HoCuS2 (Pnma): calculated and measured properties

Volume
- calculated, r²SCAN: 20.36 Å³/atom
- calculated, r2SCAN+rVV10: 20.09 Å³/atom
- expt.: 20.76 Å³/atom (diffraction)